Computed values

- MnS in Fm-3m: GGA-PBEsol net magnetization 1.85 Bohr magnetons per atom
- Ta₃NbS₇Se in P3m1: PBE+D3(BJ) modulus of rigidity (Hill average) 37.51 GPa, Young's modulus (Voigt–Reuss–Hill average) 91.59 GPa, stiffness matrix element C11 195.4 GPa, stiffness matrix element C12 63.71 GPa, stiffness matrix element C13 12.18 GPa, stiffness matrix element C33 50.00 GPa
- Cu₂MnZrF₈ in I4̄: PBE+U average volume per atom 12.6 Å3/atom
- Ta3VS10 in P4mm, at 1 GPa: GGA-PBE density of states within about 0.4 eV of the Fermi energy 0.471 states/eV per atom, spin polarisation of the electronic states near the Fermi level 18.42 %
- Sc₂Ni₂Sn in P4/mbm: GGA-PBE density of states within about 0.2 eV of the Fermi energy 0.669 states/eV per atom
- Y₂CdSe₄ in P3m1, P = 1.5 GPa: GGA-PBE hole effective mass mh* harmonically averaged over directions 1.644 mₑ
- HfZr₂S₆ in P3̄m1, -3.6% (101̄0) biaxial strain, out-of-plane dimension fixed: PET-MAD-S 1.6 (machine-learned potential) strain energy Es 36.43 meV per atom, avg. in-plane stress (+ = tension) -9.178 GPa
- scandium orthoaluminate in R3̄c, P = 10 GPa: PET-OMat-S (machine-learned potential) average volume per atom 9.2 Å3/atom [lab value: ScAlO3 (Pnma) at ambient pressure: volume = 9.30 Å³/atom (293 K, diffraction)]
- Li₄AgF₅ in R3̄m: GGA-PBE volumetric mass density 3.991 g/cc, ⟨dNN⟩ 2.087 angstrom, cell parameter a 2.928 angstrom, unit cell dimension c 38.77 angstrom, mean distance between the fluorine site and the 6 closest atoms 2.138 angstrom
- ScGaO₃ in P6₃/mmc, (0001)-plane biaxial strain: -1%: GGA-PBEsol CBM effective mass 0.37 mₑ
- lanthanum copper oxyselenide in P4/nmm, +1% uniaxial deformation along [100]: GGA-PBEsol theoretical bandgap 1.41 eV [lab value: unstrained LaCuOSe (ZrCuSiAs type, P4/nmm): band gap = 2.8 eV]
- GeGaInTe4 in I-4m2: rev-vdW-DF2 density of states within about 0.2 eV of the Fermi energy 0.526 states/eV per atom
- CuGaSi in P4/nmm, (001)-plane biaxial strain: -4.5%: r²SCAN theoretical bandgap 0.00 eV
- HfNbTi₂Si₄ in Pmm2, P = 3 GPa: GGA-PBE density of states within about 0.2 eV of the Fermi energy 0.570 states/eV per atom
- AgO₄I in I4̄2m: PBE+D3(BJ) lowest Γ-point phonon frequency excluding acoustic modes (imaginary reported as negative) 74.51 cm⁻¹
- HfMoO₅ in C2/m: GGA-PBEsol cell parameter a 7.709 angstrom, unit-cell edge length b 7.731 angstrom, unit cell dimension c 6.925 angstrom, volumetric mass density 5.976 g/cc, ⟨dNN⟩ 1.875 angstrom, cell angle beta (conventional cell) 107.4 °
- ScBi₂AlO₆ in R3, (0001)-plane biaxial strain: +2%: SCAN CBM effective mass 0.54 mₑ
- CdZn₂O₃ in P6₃mc: MACE-MPA-0 (machine-learned potential) stiffness matrix element C44 23.08 GPa, Poisson's ratio (Hill) 0.377, longitudinal wave velocity of the polycrystalline aggregate 5.078 km/s, polycrystalline transverse sound velocity 2.256 km/s, ΘD (elastic) 315.7 K
- InAlO₃ in Pm3̄m: GGA-PBE (remark: without LO-TO splitting) highest-frequency Γ mode without LO–TO splitting 759 cm⁻¹
- Co₂PtSi₆ in P3̄m1: PET-OMat-S (machine-learned potential) stiffness matrix element C44 53.21 GPa
- hexagonal boron nitride, +2% (0001) biaxial strain, out-of-plane dimension fixed: r²SCAN (remark: doubtful) hole effective mass mh* harmonically averaged over directions 1.004 mₑ
- Ni₃CoN in R3m: LDA net magnetization 0.06 Bohr magnetons per atom
- cadmium metastannate in R32: r²SCAN volumetric mass density 7.132 g/cc, ⟨dNN⟩ 2.112 angstrom, cell parameter a 5.586 angstrom, unit cell dimension c 14.43 angstrom, mean distance between the cadmium site and the 6 closest atoms 2.341 angstrom [lab value: CdSnO3 (perovskite type, Pnma): density = 7.615 g/cm³ (X-ray cell volume)]
- CoAl₃ in Pm3̄m: r²SCAN (remark: without LO-TO splitting) highest-frequency Γ mode without LO–TO splitting 421 cm⁻¹
- γ-InSe in R3m: PBE+D4 (remark: without LO-TO splitting) highest-frequency Γ mode without LO–TO splitting 224 cm⁻¹ [lab value: highest zone-centre phonon = 225 cm⁻¹ (γ (3R), single crystal, A1 nonpolar mode, Raman scattering)]
- CoPt2Ni in Pmmm: GGA-PBE E_form -0.10 eV atom⁻¹
- LaLuO3 in P3m1: HSE theoretical direct gap Eg,dir 6.115 eV [lab value: LaLuO3 (Pnma): optical gap = 5.6 eV (at an unstated temperature, on a single crystal)]
- ordered Hf₀.₇₅Zr₀.₂₅O₂ in I4̄2m, -2% uniaxial deformation along [001]: GGA-PBEsol (remark: doubtful) hole effective mass mh* harmonically averaged over directions 1.931 mₑ
- cubic perovskite barium titanium oxide, (001)-plane biaxial strain: -0.8%: GGA-PBE strain energy Es 1.971 meV per atom, avg. in-plane stress (+ = tension) -2.606 GPa
- WSSe, sheet: GGA-PBE ⟨dNN⟩ 2.475 angstrom, distance between the outermost atomic planes 3.318 angstrom, cell parameter a 3.238 angstrom, mean distance between the tungsten site and the 6 closest atoms 2.501 angstrom
- strontium aluminum niobate in P4/mmm, (001)-plane biaxial strain: +0.8%: LDA average volume per atom 11.8 Å3/atom
- β-MnO2 in P42/mnm, +2.25% uniaxial strain along [110], other dimensions held: GGA-PBEsol net magnetization 0.01 Bohr magnetons per atom